Computed values

Formula & Space group & Case & Functional & Remark & Result & expt. \\
\hline
InAlP2 & #115 & uniaxial [001] strain of -3%, laterally clamped & DFT-PBEsol & - & wavenumber of the lowest-lying optical phonon at the Brillouin zone centre (negative if imaginary) 90.85 cm-1 & - \\
LaYO3 & P-3m1 & +1.2% biaxial strain in the (0001) plane & MACE-MPA-0 (machine-learned potential) & - & V/N 15.3 Å^3/atom & - \\
Sr2Cu3O4Br2 & #139 & [001] axis strained uniaxially by +1% & DFT-PBEsol & - & V/N 18.2 Å^3/atom & unstrained Sr2Cu3O4Br2 (I4/mmm): volume = 18.22 Å³/atom (diffraction) \\
Ga2Al2SbPAs2 & #39 & -4.5% (010) biaxial strain, out-of-plane dimension fixed & DFT (r2SCAN) & - & mean distance to the closest neighbouring atom 2.367 Å; d_min(Ga–first shell) 2.362 Å; maximum first-shell Ga–neighbour separation r_max 2.526 Å & - \\
Ga2AlN3 & R3 & - & DFT-PBEsol & - & direction-averaged hole mass mh (harmonic mean) 0.517 m_0 & - \\
GaAlN2 & #156 & +1% (0001) biaxial strain, out-of-plane dimension fixed & PW91 & doubtful: it includes the strain energy of another functional's geometry & E_strain -8.993 meV per atom & - \\
Si3C2Ge & #156 & - & DFT-PBEsol & doubtful: it includes the strain energy of another functional's geometry & formation energy from the elements 0.12 eV per atom & - \\
indium(II) telluride & - & two-dimensional crystal, keeping the InSe lattice & PBE0@PBE & - & calculated smallest direct gap 3.116 eV & - \\